CoCuAl (F-43m), (110) surface, 7.9 Å film / r2SCAN / computed energy band gap: 0.00 eV
Al₃Cu (Pm3̄m), (111) facet, 6.7 Å film / WC / computed energy band gap: 0.00 eV
rocksalt NbC (Fm3̄m) / PW91 / computed energy band gap: 0.00 eV [observed: band gap 0 eV (NaCl type, a metal, no gap)]
Zn4Te3Se (P-43m) / HSE06@PBE / computed energy band gap: 1.97 eV
SnSeS (P1), ultrathin sheet, 2 layers / HSE06@PBE / computed energy band gap: 1.70 eV [observed: SnSeS (alloy, P-3m1): band gap 1.59 eV (nanostructure, diffuse reflectance)]
NbSe₂ (P6₃/mmc), ultrathin sheet, 1 layer / LDA / computed energy band gap: 0.00 eV [observed: bulk NbSe2 (P63/mmc): band gap 0 eV (a metal, no gap)]
hcp Y (P63/mmc), (10-11) surface, 8.2 Å film / LDA / computed energy band gap: 0.00 eV [observed: bulk Y (α, P63/mmc): band gap 0 eV (a metal, no gap)]
ordered YAl₁.₅In₁.₅N₄ (R3̄m) / TPSS / computed energy band gap: 1.50 eV